Compound, Space group, System, Functional, Remark, Result, observed
MgZnO2, P4/mmm, -, GW (G0W0@r2SCAN), -, calculated band gap 3.90 eV, "MgZnO2 (alloy, P63mc): band gap 4.5 eV (film)"
AsIn7Sb6, "R3m, #160", -, HSE06, -, calculated band gap 0.00 eV, -
Al2CoCu, "Cmme, #67", constrained to the IrCuAl2 lattice, WC, -, calculated band gap 0.00 eV, -
NRe3, "P-6m2, #187", -, PBEsol, -, cell volume per atom 12.1 Å^3/atom, -
Al6As3PSb2, "P-4m2, #115", -, LDA, -, calculated band gap 0.78 eV, -
Rh4Bi4Se3S, R3, -, r2SCAN, -, cell volume per atom 20.9 Å^3/atom, -
MnPb2, "I4/mcm, #140", shear strain of +3% between the [110] and [001] directions, r2SCAN, without LO-TO splitting, highest Γ-point phonon frequency 160 cm⁻¹, -
ordered Ba0.5Ca0.5, "P63/mmc, #194", -, PBEsol, -, cell volume per atom 48.1 Å^3/atom, -
ordered Mg0.4Zn0.6S0.8Se0.2, "I-4m2, #119", -, PET-MAD-S 1.6 (machine-learned potential), -, bulk modulus B0 65 GPa, -
GaN2SiV4, "P-6m2, #187", -, PET-OMat-S (machine-learned potential), -, softest optical mode frequency at q = 0 (negative if unstable) 108.1 cm⁻¹, -
AlGa3La, "I4mm, #107", -, r2SCAN+SOC, -, mean density of states in a window of roughly ±0.2 eV centred on EF 0.330 states/eV per atom, -
TaVN2, Pmma, -, MACE-MPA-0 (machine-learned potential), -, softest optical mode frequency at q = 0 (negative if unstable) 53.80 cm⁻¹, -